Benchmark for C15H10O2 (P-1)

Volume
- calculated, HSE06+D3(BJ): 9.386 Å³/atom
- calculated, HSE06+D3: 9.528 Å³/atom
- calculated, PET-OMAD-S+D3(BJ) (machine-learned potential): 8.954 Å³/atom
- calculated, rVV10: 9.27 Å³/atom
- calculated, r2SCAN+D3(BJ)-ATM: 9.351 Å³/atom
- calculated, r2SCAN+rVV10: 9.33 Å³/atom
- calculated, r2SCAN+D3(BJ): 9.22 Å³/atom
- calculated, optB86b-vdW: 9.153 Å³/atom
- calculated, PET-OMat-S+D3(BJ) (machine-learned potential): 9.058 Å³/atom
- calculated, BEEF-vdW: 10.51 Å³/atom
- calculated, LDA: 8.595 Å³/atom
- experiment: 9.78 Å³/atom (296 K, diffraction)